Calculated properties

According to PBEsol, the ilmenite-type ZnTiO$_3$(0001) surface (No. 148) (9.2 Å thick) has a surface energy of 0.62 J/m2.
According to MACE-MPA-0 (machine-learned potential), ScBS$_3$ (No. 119) has a shear modulus (Hill average) of 48.26 GPa, a Young's modulus (Hill average) of 123.2 GPa, an elastic constant C11 of 184.8 GPa, an elastic constant C12 of 81.03 GPa, an elastic constant C13 of 34.98 GPa and an elastic constant C33 of 166.1 GPa.
According to r2SCAN, CSi5 (P3m1) (remark: doubtful) has a density of states within about 0.4 eV of the Fermi level of 0.079 states/eV per atom.
According to GFN1-xTB (tight binding), a 2D slab of Zr$_2$PtSe$_2$S$_4$ (remark: doubtful) has a mean electron effective mass of 0.85 m_e.
According to PBEsol, the MoMn(010) surface (No. 65) (16.9 Å thick) (remark: doubtful) has a work function of 4.69 eV.
According to vdW-DF-cx, the neutral carbon vacancy in Nb$_2$CAs MAX phase (32-atom cell, μ$_i$ = μ$_i$(pure element)) (remark: doubtful: it includes the strain energy of another functional's geometry) has a formation energy of 2.19 eV.
At the PBEsol+D3(BJ) level, the (11-20) surface of CdHgTe2 (P3m1) (9.2 Å film) shows a computed band gap of 1.34 eV.
At the PBE level, the (001) surface of AgCuSn (I4/mmm) (19.2 Å film) shows a work function of 4.33 eV.
At the mBJ level, Cs$_4$Ga$_3$BSe$_{12}$ (No. 1) shows a hole mass (harmonic mean over directions) of 2.771 m_e.
According to r2SCAN, a neutral H vacancy in KH2PO3S (Cm) (32-atom cell) has a mean outward shift of the defect site's first shell of neighbours of 0.238 Å and a largest shift of a host atom of 0.372 Å.
At the vdW-DF-C09 level, SrHfO3 (Pnma) shows a computed smallest direct gap of 4.168 eV. In experiments on SrHfO3 (Pnma), the band gap is 6.1 eV (film, spectroscopic ellipsometry).
According to PBE, the neutral aluminum vacancy in In$_3$GaAl$_2$Sb$_6$ (No. 115) (supercell size: 24 atoms) (remark: doubtful) has a net spin moment of the cell of 0.288 μB and a largest spin moment on one atom of 0.042 μB.
According to PBEsol, TaZrCN (No. 123) has a formation energy of -1.25 eV/atom.
At the PBEsol level, the (010) surface of Ta2NbN3 (Imm2) (4.5 Å film) shows a density of states within about 0.2 eV of the Fermi level of 0.707 states/eV per atom.
At the rev-vdW-DF2 level, a 2D slab of WMoS$_3$Se (No. 8) (1-layer slab) (remark: doubtful) shows a mean electron effective mass of 0.46 m_e.
At the PBE level, ordered Ga$_{0.5}$Al$_{0.5}$N (No. 156) shows a lattice constant a of 3.164 Å and a lattice constant c of 15.51 Å.
At the PBEsol level, Pb2ZrTaO6 (P4/mmm) shows a density of states within about 0.4 eV of the Fermi level of 0.374 states/eV per atom.
At the PBE level, SnPbC$_2$Si$_{12}$ (No. 160) shows a formation energy of 0.34 eV/atom.
According to LDA (VWN), IrPtSi$_2$ (No. 11) has a density of states within about 0.2 eV of the Fermi level of 0.137 states/eV per atom.
According to PBEsol, W2HfTiO8 (Pmmm) has a density of states within about 0.4 eV of the Fermi level of 0.448 states/eV per atom.
At the LDA level, the neutral silicon vacancy (site 4 of 4) in MoSi$_4$C$_5$ (No. 156) (supercell size: 40 atoms) (remark: doubtful: the average over energy may be far from the value at the Fermi level itself, and can even change the other way) shows a density of states within about 0.4 eV of the Fermi level of 0.212 states/eV per atom.
At the WC level, LiZn$_5$ (No. 189) (remark: doubtful: it includes the strain energy of another functional's geometry) shows an energy of mixing from Li and Zn in the P63/mmc structure of -120.7 meV/atom.
At the PBE+D4 level, the neutral cadmium vacancy in SrCd$_2$As$_2$ (No. 164) (biaxial ε$_∥$ = +1.2%, (0001) plane in the ordered lattice's basis, cell size 30 atoms) (remark: doubtful: the moment doesn't fit the electron count, so bands are partly filled on this k-mesh) shows a net spin moment of the cell of 0.546 μB and a largest spin moment on one atom of 0.108 μB.
According to PBEsol, the chalcopyrite CdSnAs$_2$(110) surface (No. 122) (4.3 Å thick) has a surface energy of 0.47 J/m2.